Computed values

Within r2SCAN0, tetragonal Rh2VSn (I4/mmm) is found to have a spin moment of V of 2.04 μB.
TaCl3 (C2/m) was studied in HSEsol, where its spin moment of Ta equals 0.00 μB.
monoclinic ZrSe3 (zirconium triselenide) (P2_1/m) was studied in r²SCAN, where its cohesive energy equals 4.55 eV per atom.
cubic GaV4S8 (F-43m) was studied in HSEsol, where its lattice constant a equals 9.707 Å. As measured, it has a = 9.661 Å (300 K, X-ray powder diffraction).
SmCrO3 (Pnma) was studied in r2SCAN0, where its Debye temperature equals 575 K.
Within BEEF-vdW, orthorhombic IrSe2 (iridium diselenide) (Pnma) is found to have an energy of formation of -0.29 eV per atom.
monoclinic WCl4 (tungsten tetrachloride) (C2/m) was studied in optB88-vdW, where its net moment equals 0.00 μB per atom.
Within rVV10, zinc-blende BeS (F-43m) is found to have a volume of 14.6 Å³ per atom.
huntite-type gadolinium iron borate was studied in r2SCAN0, where its energy of formation equals -2.61 eV per atom.
Within AM05, monoclinic TlCr5Se8 (C2/m) is found to have a lattice constant a of 18.172 Å, a lattice constant b of 3.588 Å, a lattice constant c of 8.781 Å and a cell angle β of 104.20 degrees. Experimentally, TlCr5Se8 (C2/m) has a = 18.699, b = 3.594, c = 8.942 Å (diffraction, on the paper's own axes).
trigonal EuCd2P2 (P-3m1) was studied in BLYP, where its volume equals 25.1 Å³ per atom.
Within revPBE, rhombohedral LaAlO3 (R-3c) is found to have a volume of 11.4 Å³ per atom. Experiment gives it a volume of 11.05 Å³/atom (diffraction).
enargite-type copper thiophosphate was studied in vdW-DF-cx, where its volume equals 17.0 Å³ per atom. As measured, Cu3PS4 (Pmn21) has a volume of 17.52 Å³/atom (diffraction).
szomolnokite (FeSO4·H2O) (C2/c) was studied in r²SCAN, where its isotropic shear modulus equals 24.9 GPa, its isotropic Young's modulus equals 64.5 GPa, its isotropic Poisson's ratio equals 0.292, its elastic constant C11 equals 125 GPa, its elastic constant C12 equals 59.7 GPa and its elastic constant C13 equals 34.7 GPa.
Within PBEsol, hexagonal cupric sulfide is found to have a lattice constant a of 3.739 Å and a lattice constant c of 16.178 Å. As measured, it has a = 3.8, c = 16.43 Å.
γ′-trinickel aluminide (Pm-3m) was studied in r2SCAN+D4, where its elastic constant C33 equals 283 GPa, its elastic constant C44 equals 159 GPa and its elastic constant C66 equals 159 GPa. Experimentally, it has a C44 of 120 GPa (γ').
hexagonal perovskite Ba5Ta4O15 was studied in r2SCAN+D4, where its energy of formation equals -3.36 eV per atom.
perovskite YTiO3 (Pnma) was studied in BEEF-vdW, where its volume equals 11.8 Å³ per atom. When YTiO3 (Pnma) is measured, the volume is 11.47 Å³/atom (127 K, diffraction).
Y3Sc2Al3O12 (Ia-3d) was studied in r2SCAN0, where its lattice constant a equals 12.276 Å. In experiments on it, a = 12.324 Å.
Within BEEF-vdW, rutile magnesium fluoride (P4_2/mnm) is found to have an elastic constant C33 of 191 GPa, an elastic constant C44 of 52.3 GPa and an elastic constant C66 of 85.0 GPa. When it is measured, the C33 is 204.7 GPa (sellaite, single crystal), the C44 is 55.2 GPa (single crystal, 298 K, ultrasonic pulse) and the C66 is 97.8 GPa (single crystal, 298 K, ultrasonic pulse).
Within optB86b-vdW, spherocobaltite (cobalt(II) carbonate) is found to have a bulk modulus of 130 GPa. In the lab, CoCO3 (R-3c) shows a bulk modulus of 125 GPa.
Within vdW-DF-cx, cubic strontium chloride is found to have an energy of formation of -2.70 eV per atom. Measurements on it find a formation enthalpy of -828 kJ/mol (standard enthalpy, from Born-Haber cycle data).
HgIn2Te4 (I-42m) was studied in BEEF-vdW, where its lattice constant a equals 6.372 Å and its lattice constant c equals 13.070 Å. When it is measured, a = 6.186, c = 12.37 Å (defect stannite).
Within PBE+U, orthorhombic yttrium orthoferrite (Pnma) (remark: without LO-TO splitting) is found to have a top optical phonon of 598 cm⁻¹.